GGA-PBEsol predicts that CdSnO3 (Pnma) has a theoretical VBM–CBM gap of 0.8 eV. Experiment gives CdSnO3 (Pnma) a band gap of 3.0 eV (powder).

rev-vdW-DF2 predicts that the Pd5Sn(0 1 0) surface (Cmmm) (11.4 Å film) has an electron work function of 5.2 eV.

LDA gives Li2TaO3 (C2/m) a theoretical largest eigenvalue gap in the neighborhood of the Fermi level of 2.498 eV and a theoretical energy gap between occupied and unoccupied states of 0.247 eV.

r²SCAN gives the (101) surface of Y5RuAg4 (P4/mmm) (10.3 Å film) an electronic DOS in a window of about ±0.2 eV centered on the Fermi energy of 0.696 states/eV per atom.